DFT results

orthorhombic InLaO3 by r2SCAN, at 300 K with vibrations => phonon-corrected volume V at 300 K from the r2SCAN meta-GGA 14.22 Å3/atom; vs experimental value: volume 13.97 Å³/atom (295 K, diffraction)